Computed values

## KI (Fm-3m), (100) surface
r²SCAN results
surface formation energy: 0.11 J/m²
measured: KI (Fm-3m): surface energy = 0.139 J/m² ((001) face, extrapolated to 0 K, cleavage or contact angle)

## SrNaAs (P$\bar{6}$2m, No. 189)
r²SCAN results
net magnetization: 0.00 μB/atom

## Ag$_{8}$Cu$_{8}$Hg$_{8}$Ge$_{7}$VS$_{32}$ (I$\bar{4}$, No. 82)
r²SCAN results
remark: the magnetic order is undecided
net magnetization: 0.02 μB/atom

## Al$_{2}$Cu$_{2}$Te$_{3}$S (C2, No. 5)
HSE results
theoretical bandgap energy: 2.05 eV

## Hg$_{3}$Tl$_{2}$Se$_{4}$ (C2/c, No. 15)
G0W0 with spin-orbit coupling results
theoretical bandgap energy: 1.92 eV
measured: optical gap = 1.57 eV (at an unstated temperature)

## Co$_{5}$MgSc$_{12}$ (010) (Immm, No. 71)
r²SCAN results
surface formation energy: 1.25 J/m²

## AgCr3O8 (C2/m)
r2SCAN+rVV10 results
net magnetization: 0.00 μB/atom

## Zn$_{11}$La (210) (I4$_{1}$/amd, No. 141)
the study of adsorption in HSE06+D4 (starting from r2SCAN's structures) results
energy of adsorption of COOH from the D4-corrected HSE06 hybrid functional: -1.66 eV
HSE06+D4 adsorption energy difference (COOH minus HCOO): 1.06 eV
energy of adsorption of HCOO from the D4-corrected HSE06 hybrid functional: -2.72 eV

## Sn$_{3}$RhSr$_{3}$ (C2/m, No. 12)
r²SCAN results
volume: 30.4 A^3/atom

## Al$_{2}$CoFe$_{4}$ (11$\bar{2}$0) (R$\bar{3}$m, No. 166)
r²SCAN results
E$_{vac}$ − E$_{F}$: 4.71 eV

## Sn$_{2}$MgO$_{3}$ (R$\bar{3}$, No. 148)
r²SCAN results
net magnetization: 0.00 μB/atom

## PdY (101) (Cmcm, No. 63)
r²SCAN results
surface formation energy: 1.16 J/m²

## Cu$_{3}$Er$_{3}$Sb$_{4}$ (100) (I$\bar{4}$3d, No. 220)
r²SCAN results
remark: may be polar
surface formation energy: 1.14 J/m²

## XeTe$_{2}$O$_{2}$F$_{10}$ (P2$_{1}$/c, No. 14)
a fit to the RPA's screening (on r2SCAN's bands) results
range-separation parameter: 1.32 Å⁻¹

## SnPdNd (P$\bar{6}$2m, No. 189)
r²SCAN results
remark: 4f moments left out
net magnetization: 0.00 μB/atom

## Ni$_{7}$MgGe$_{12}$O$_{32}$ (Cm, No. 8)
r2SCAN+U results
remark: the magnetic order is undecided
largest local moment: 1.69 Bohr magnetons
net magnetization: 0.04 T
ferromagnetic stabilization energy relative to the lowest competing magnetic order: -2 meV per magnetic atom